1. orthorhombic Ga3InSb4 (space group Pmm2, no. 25): HSE06 hybrid DFT average electron effective mass 0.03 mₑ
2. monoclinic TlNa2KBr3Cl (space group Pm, no. 6): HSE06 hybrid DFT formation energy -1.62 eV/atom
3. orthorhombic barium zincate (space group Cmcm, no. 63), ε_biax = -1.5% in the (001) plane: HSE06 hybrid DFT cell volume per atom 15.3 Å³ per atom; vs expt.: unstrained BaZnO2 (P3121): volume = 16.84 Å³/atom (diffraction)
4. hexagonal TiGe (space group P-6m2, no. 187): MS-B86bl total magnetic moment per atom 0.51 μB per atom
5. rhombohedral GaIrMgSr (space group R3m, no. 160), at the lattice parameters of SrMgNiGa: rVV10 (remark: doubtful) average Fermi velocity 4.555 10⁵ m/s
6. CaMgSeS (space group Amm2), -1.2% uniaxial strain along [010]: DFT (PBEsol) E(ε) − E(0) 0.664 meV per atom, σ_uniaxial (tensile > 0) -0.763 GPa
7. tetragonal Mo2Ti2N3 (space group I4/mmm, no. 139): DFT (PBEsol) K0 307 GPa
8. Sr3BAsO3 (space group P63/mmc): DFT (PBEsol) static dielectric constant κ 12.6
9. rhombohedral SnSiGe2 (space group R3m, no. 160): r2SCAN meta-GGA DOS near EF (about ±0.2 eV) 0.021 states/eV per atom
10. orthorhombic Zn2CuMg (space group Cmmm, no. 65), at the lattice parameters of MgAgZn2: r2SCAN meta-GGA average nearest-neighbor distance ⟨dNN⟩ 2.818 Å, mean bond length between the Cu site and its 12 nearest neighbours 2.854 Å
11. rhombohedral ZnMgSe2 (space group R-3m, no. 166), ε_biax = -2% in the (0001) plane: PET-MAD-S 1.6 (machine-learned potential) E(ε) − E(0) 7.451 meV per atom, average of the two in-plane principal stresses (tension taken as positive) -3.099 GPa
12. cubic manganese hexafluorotitanate (space group Fm-3m, no. 225), uniaxial strain ∥ [111]: -2%: HSE06 hybrid DFT total magnetic moment per atom 0.62 μB per atom
13. tetragonal Al7ZnBa2 (space group P-4m2, no. 115): DFT (PBEsol) lowest zone-center optical phonon frequency (negative if imaginary) 57.09 cm-1, 300 K lattice-scattering resistivity in the basal plane 20.06 μΩ·cm, phonon-induced electrical resistivity in the c direction at 300 K 79.41 μΩ·cm, electron-phonon interaction constant lambda 0.304, electron mean free path at 300 K 10.17 nm
14. hexagonal molybdenum mononitride (space group P6_3/mmc, no. 194), uniaxial strain ∥ [0001]: +1%: DFT (PBEsol) lowest zone-center optical phonon frequency (negative if imaginary) 112.9 cm-1
15. CsCl-type CoTi, ε_biax = +1% in the (110) plane: PET-OMat-S (machine-learned potential) E(ε) − E(0) 1.995 meV per atom, average of the two in-plane principal stresses (tension taken as positive) 2.379 GPa
16. tetragonal W2Ca3N6 (space group I4/mmm, no. 139): r2SCAN meta-GGA (remark: without LO-TO splitting) ω_max(Γ) 941 cm-1
17. HP3-silicon disulfide: DFT (PBEsol) static dielectric constant κ 7.9
18. rhombohedral AuCo3Ca2 (space group R-3m, no. 166), ε_biax = -1% in the (10-10) plane: HISS total magnetic moment per atom 0.82 μB per atom
19. cubic SnAgLi2 (space group Fm-3m, no. 225), at the lattice parameters of Rh2AgSn: DFT-LDA DOS near EF (about ±0.2 eV) 0.262 states/eV per atom, average Fermi velocity 11.38 10⁵ m/s
20. W (space group Im-3m), +2.25% uniaxial strain along [110]: DFT (PBEsol) electron-phonon resistivity at 300 K 5.4 μΩ·cm; vs expt.: unstrained W (Im-3m): resistivity = 5.5 μΩ cm (bulk value)
21. RbBiSTe (space group R3m): r2SCAN meta-GGA (remark: doubtful) mh* (harmonic average over directions) 0.924 mₑ
22. rhombohedral Sc2Se2Te (space group R3m, no. 160): EV93 average electron effective mass 0.54 mₑ
23. Cu5Si (space group P-62m), -1% uniaxial strain along [11-20]: r2SCAN meta-GGA lattice parameter a 4.404 Å, cell length c 4.135 Å, density ρ 8.335 g/cm³, average nearest-neighbor distance ⟨dNN⟩ 2.497 Å, shortest Cu–neighbor distance in the first coordination shell 2.477 Å, maximum first-shell Cu–neighbour separation r_max 2.577 Å; vs expt.: unstrained Cu5Si (cubic, P4332): density = 7.9 g/cm³
24. hexagonal AlCuZr (space group P6_3/mmc, no. 194): MACE-MPA-0 (machine-learned potential) (remark: without LO-TO splitting) ω_max(Γ) 310 cm-1
25. orthorhombic AgAsS (space group Pnma, no. 62): r2SCAN meta-GGA cell volume per atom 23.4 Å³ per atom
26. monoclinic ThBaRb2Se4 (space group P2/m, no. 10): PET-OMat-S+D3(BJ) (machine-learned potential) cell volume per atom 35.0 Å³ per atom
27. HfZr3Cu2 (space group P4mm): DFT (PBEsol) cell volume per atom 18.5 Å³ per atom
28. rhombohedral Al2Ga2ScN5 (space group R3m, no. 160): r2SCAN meta-GGA average electron effective mass 0.25 mₑ
29. trigonal ScRbGeCl6 (space group P312, no. 149): DFT (PBEsol) C33 14.64 GPa, C44 6.53 GPa, Poisson's ratio (Voigt–Reuss–Hill average) 0.347, isotropic aggregate VP 3.044 km s⁻¹, transverse acoustic velocity vT in polycrystalline form 1.474 km s⁻¹, elastic Debye temperature θD 157.3 K
30. tetragonal InCaN (space group P4/nmm, no. 129): HSE06 hybrid DFT formation energy -0.51 eV/atom
31. trigonal InSrCsCl6 (space group P312, no. 149): optB88-vdW average electron effective mass 0.79 mₑ
32. trigonal GaNaS2 (space group P-3m1, no. 164): r2SCAN meta-GGA density ρ 3.522 g/cm³, average nearest-neighbor distance ⟨dNN⟩ 2.571 Å, lattice parameter a 3.594 Å, cell length c 6.611 Å, mean bond length between the Ga site and its 6 nearest neighbours 2.479 Å